Computed values

We ran PBEsol on C2SiTi [P63mc] (remark: doubtful) and found that its static dielectric constant κ is 24.4.

We ran PBEsol on FH2MgRb [P4/mmm] (+2.25% strain applied along the [110] axis) and found that its static dielectric constant κ is 8.8.

When LiNbO3-type magnesium titanate (biaxially strained by +2% in the (10-10) plane) is calculated with PBEsol, the static dielectric constant κ is 23.2. When unstrained MgTiO3 (R-3) is measured, the static permittivity is 16 (ceramic, at 1 MHz).

We ran PBEsol on chalcopyrite BeGeN2 and found that its static dielectric constant κ is 9.5.

We ran PBEsol on GeIn2MgO6 [R3] and found that its static dielectric constant κ is 12.8.

When Li2BeSiTe4 [I-4] (at 2 GPa) is calculated with PBEsol, the static dielectric constant κ is 8.9.

We ran r²SCAN on antifluorite lithium telluride and found that its static dielectric constant κ is 8.1.

We ran PBEsol on S3SbY [P21/m] (remark: doubtful) and found that its static dielectric constant κ is 29.3.

We ran r2SCAN+D4 on hexagonal GaInO3 [P63/mmc] (shear strain of +0.75% between the [0001] and [11-20] directions) and found that its static dielectric constant κ is 11.6.

We ran PBEsol on AcN4PZn2 [I-42m] (ε_biax = +2.25% in the (100) plane, all other strains zero) and found that its static dielectric constant κ is 18.8.

When Ba2C4CaCdO12 [Pm] is calculated with PBEsol, the static dielectric constant κ is 12.5.

When HfMgN2 [I-42d] is calculated with r²SCAN, the static dielectric constant κ is 9.5.

When beta-gallium(III) oxide (biaxially strained by -1.2% in the (100) plane) is calculated with PBEsol, the static dielectric constant κ is 11.7. Measurements on unstrained Ga2O3 (C2/m) find a static permittivity of 10 (approximate).

We ran r²SCAN on cesium telluride [Pnma] and found that its static dielectric constant κ is 8.5.

We ran LDA on Na2PdH6 [Fm-3m] and found that its static dielectric constant κ is 7.5.

We ran r²SCAN on AlGa2InO6 [R-3] (biaxially strained by +0.75% in the (0001) plane) and found that its static dielectric constant κ is 13.5.

When aluminum nitride [Fm-3m] is calculated with PBEsol, the static dielectric constant κ is 18.1. When AlN (wurtzite, P63mc) is measured, the static permittivity is 9 (at 1 MHz).

When RbMgScCl6 [P312] is calculated with PBEsol, the static dielectric constant κ is 6.3.

We ran r²SCAN on AlGaS4Sr [P4/nbm] and found that its static dielectric constant κ is 8.5.

When KS5Tl [Cm] (using the RbTlS5 cell parameters) is calculated with PBEsol, the static dielectric constant κ is 10.7.

We ran PBEsol on α-zinc diphosphide [P43212] and found that its static dielectric constant κ is 11.1. In the lab, ZnP2 (P21/c) shows a static permittivity of 9.1 (along a).

We ran r2SCAN+D3(BJ) on idealized high-cristobalite gallium phosphate and found that its static dielectric constant κ is 3.9. As measured, GaPO4 (low-temperature form, point group 32, P3121) has a static permittivity of 6.1 (single crystal, along a, 298 K, unclamped, at 1 kHz).

When SnSiS4 [I-4] is calculated with PBEsol, the static dielectric constant κ is 9.1.

When trirutile magnesium tantalate (biaxially strained by +3% in the (001) plane) is calculated with r²SCAN, the static dielectric constant κ is 37.6. As measured, unstrained MgTa2O6 (P42/mnm) has a static permittivity of 30.3 (ceramic, microwave frequency).

When strontium metasilicate [Pm-3m] is calculated with AM05, the static dielectric constant κ is 19.6. As measured, SrSiO3 (C2/c) has a static permittivity of 7 (approximate value).

We ran r²SCAN on Cl6CsHgIn [P312] and found that its static dielectric constant κ is 7.8.

When AgCsMgTe2 [I-4m2] is calculated with r²SCAN, the static dielectric constant κ is 9.6.

We ran r²SCAN on Be2MgS2Se [Cc] and found that its static dielectric constant κ is 7.5.

When lanthanum niobate [Cmc21] is calculated with PBEsol, the static dielectric constant κ is 113.3. Experiment gives LaNbO4 (C2/c) a static permittivity of 19.3 (microwave dielectric ceramic).

When Cs2Na2ZrS3Se [P1] (on the lattice of Cs2Ag2ZrS3Se) is calculated with r²SCAN, the static dielectric constant κ is 7.0.

We ran PBEsol on Mg2S5Zn3 [R3m] and found that its static dielectric constant κ is 8.1.

When zinc zirconate [R-3] is calculated with PBEsol, the static dielectric constant κ is 22.8.